First-principles data

Q: What does PET-MAD-S 1.6 (machine-learned potential) give for CsSnI2Br perovskite (P4/mmm, No. 123) (-0.75% [100] uniaxial strain)?
A: The lowest optical phonon at the zone centre (negative if imaginary) is 11.64 cm⁻¹.

Q: What does SevenNet-l3i5 (machine-learned potential) give for KSnF3 (Pm-3m)?
A: The volume is 20.9 Å³/atom.
In experiments on KSnF3 (P-1), the volume is 19.00 Å³/atom (293 K, diffraction).

Q: What does r2SCAN meta-GGA give for InGaSb2 (P3m1, No. 156)?
A: The volume is 32.1 Å³/atom.

Q: What does PET-MAD-S 1.6 (machine-learned potential) give for Cs3RbLi2In2F12 (R3m)?
A: The lowest optical phonon at the zone centre (negative if imaginary) is -63.93 cm⁻¹.